With HSE06, we obtain for Zr3TiBi2P2 (P3m1) an electronic DOS in a window of about ±0.2 eV centered on the Fermi energy of 0.223 states/eV per atom.
Calculations on Cs2GeCl5Br (I4mm) (under uniaxial strain of +1.6% in the [110] direction) with PBEsol+D3 yield a strain-induced change in total energy of 0.447 meV/atom and a uniaxial stress (+ tensile, − compressive) of 0.313 GPa.
With r²SCAN, we obtain for Rh10SnPb (C2/m) (under uniaxial strain of -2% in the [100] direction) (remark: without LO-TO splitting) an ω_max(Γ) of 229 1/cm.
Calculations on Al4AsSb3 (P-4m2) with LDA yield a theoretical energy band gap of 0.9 eV.
Calculations on AsF3 (Pna21) (at a pressure of 3 GPa) with r2SCAN+D3(BJ) yield a wavenumber of the lowest-lying optical phonon at the Brillouin zone centre (negative if imaginary) of 25.58 1/cm.
With r2SCAN+rVV10, we obtain for Ti3MoCuNi (I4/mmm) a volume of 14 Å^3/atom.
Calculations on Hf2GaN (P63/mmc) (under uniaxial strain of +0.5% in the [1-100] direction) with GGA-PBEsol yield a volume of 15 Å^3/atom.
With PET-OMat-S (machine-learned potential), we obtain for L12 MnPt3 (Pm-3m) a volume of 15 Å^3/atom. Experimentally, it has a volume of 14.80 Å³/atom (diffraction).
Calculations on In2Sc3P4N (Cm) with HSE06 (remark: doubtful: it includes the strain energy of another functional's geometry) yield a formation energy from the elements of -0.9 eV per atom.
Calculations on CsRbLi4F6 (Cmmm) with HSE06 yield a theoretical energy band gap of 9.2 eV.
Calculations on NbTaSi (I4/mmm) with PET-OMat-S (machine-learned potential) yield a volume of 17 Å^3/atom.
Calculations on Nb2AlC (R-3m) ((0001)-plane biaxial strain: +3%, cell clamped out of plane) with GGA-PBEsol (remark: without LO-TO splitting) yield an ω_max(Γ) of 624 1/cm.
Calculations on MgCd2Zn2S5 (Imm2) (+0.5% biaxial strain in the (001) plane) with HSE06 (remark: without LO-TO splitting) yield an ω_max(Γ) of 384 1/cm.
Calculations on Na2Pd3Se4 (Fmmm) with r²SCAN yield a length of lattice vector a of 5.889 Å, a b lattice parameter of 11.56 Å, a c-axis lattice parameter of 12.16 Å, a density ρ of 5.469 g cm⁻³, an avg. NN distance r_NN of 2.622 Å and an average distance d_avg from Pd to the 4 nearest atoms of 2.468 Å.
Calculations on Ba3La4O9 (R3) with r²SCAN yield a highest zone-center phonon frequency of the computed cell of 594.8 1/cm.
With r²SCAN, we obtain for L12 Fe3Ge (under biaxial strain of +1.6% in the (001) plane) a total magnetic moment per atom of 2.0 μB/atom. Experimentally, unstrained Fe3Ge (cubic, Pm-3m) has a saturation moment per atom of 1.65 μB.
With MS-PBEl, we obtain for CdRh2In (Fm-3m) (remark: doubtful: it includes the strain energy of another functional's geometry) a formation energy from the elements of -0.3 eV per atom.
Calculations on Li4SrSb2 (R-3m) with GGA-PBEsol yield a hole effective mass m_h* harmonically averaged over directions of 0.288 m_e, a Voigt–Reuss–Hill shear modulus of 26.95 GPa, a polycrystalline Young's modulus (Hill) of 63.24 GPa, a single-crystal elastic constant C11 of 80.08 GPa and a single-crystal elastic constant C12 of 13.32 GPa.
With GGA-PBEsol, we obtain for Rb4MgP2 (R-3m) (remark: doubtful) a static relative permittivity of 9.
Calculations on CrAlF6 (R-3) with HSE12s yield a volume of 12 Å^3/atom.
Calculations on ScAl2N3 (I-4m2) (under uniaxial strain of +1% in the [001] direction) with r²SCAN yield a strain-induced change in total energy of 0.525 meV/atom and a uniaxial stress (+ tensile, − compressive) of 1.525 GPa.
Calculations on Mg3CdS4 (R-3m) with HSE06 (remark: doubtful: it includes the strain energy of another functional's geometry) yield a formation energy from the elements of -1.3 eV per atom.
With GGA-PBEsol, we obtain for Sc2GeSe (R-3m) an in-plane ρλ product of 29.34 10⁻¹⁶ Ω m² and a c-axis resistivity–mean free path product of 40.87 10⁻¹⁶ Ω m².
With HSE06, we obtain for white tin (Sn) (under uniaxial strain of -2.4% in the [100] direction) (remark: doubtful) a strain-induced change in total energy of 3.588 meV/atom.
Calculations on Ca2HfZrP4 (P2/m) with MS-PBEl yield an electronic DOS in a window of about ±0.4 eV centered on the Fermi energy of 0.131 states/eV per atom.
Calculations on InGaAlN3 (P63mc) with PET-MAD-S 1.6 (machine-learned potential) yield a formation energy from the elements of -0.7 eV per atom.
Calculations on Li2GeMoN4 (I-4) (under biaxial strain of -1% in the (001) plane) with r²SCAN yield a volume of 12 Å^3/atom.
Calculations on CsTiO6I (P312) with HSE06 yield a theoretical energy band gap of 3.7 eV.
With LDA, we obtain for Zr2AgIn (Pmmm) a volume of 20 Å^3/atom.
With HSE06, we obtain for Zr4CoPd (P4/mmm) (on the lattice of Ti4CoPd) a theoretical energy band gap of 0.0 eV.
With LDA, we obtain for TiPtSi (F-43m) ((110)-plane biaxial strain: +3%, cell clamped out of plane) a theoretical lowest direct bandgap of 1.410 eV.
Calculations on YZnNiPb2 (I-4m2) with HSE06 yield a wavenumber of the lowest-lying optical phonon at the Brillouin zone centre (negative if imaginary) of -58.46 1/cm.